DFT results

WC run on hexagonal TaMnN2 (P-6m2) (remark: not the ground state) finished: calculated band gap = 0.0 eV
hybrid DFT (HSE06) run on tetragonal Li3PS4 (I-42m) finished: calculated band gap = 4.0 eV
DFT-PBE run on monoclinic Al2Ga5InN8 (Cm) finished: calculated band gap = 1.6 eV
HSE06@PBE run on hexagonal AlB5N6 (P-62m), ε_[1-100] = -3%, uniaxial finished: calculated band gap = 5.1 eV
HSE06@PBE run on SiO2 (Cmce), +1% uniaxial strain along [010] finished: calculated band gap = 7.2 eV [experiment: unstrained SiO2 (quartz, P3121): band gap 9.0 eV (approximate)]
LDA (VWN) run on LiGaSSe (P3m1) finished: calculated band gap = 0.0 eV
HSE06+D3(BJ) run on orthorhombic Nb2O5 (Pmmn) finished: calculated band gap = 3.7 eV [experiment: Nb2O5 (phase not stated): band gap 3.4 eV (approximate)]
GFN1-xTB (tight binding) run on Pt3SnS2Se6, sheet, uniaxial Δa/a0 = +0.8%, with a the shortest lattice vector finished: calculated band gap = 1.2 eV
HSE06@PBE run on ε-InSe finished: calculated band gap = 0.9 eV [experiment: band gap 1.31 eV (4 K, near-band-edge photoluminescence peak)]
hybrid DFT (HSE06) run on rutile CoF2 (remark: not the ground state) finished: calculated band gap = 4.9 eV
GW (G0W0@LDA) run on orthorhombic CaCl2 (Pnnm) finished: calculated band gap = 8.4 eV [experiment: band gap 10.5 eV (single crystal, XPS and quantum yield)]
DFT (LDA) run on Al3AsSb2 (P3m1) (remark: doubtful: the gap is so narrow that the bands may be crossed or inverted) finished: calculated band gap = 0.1 eV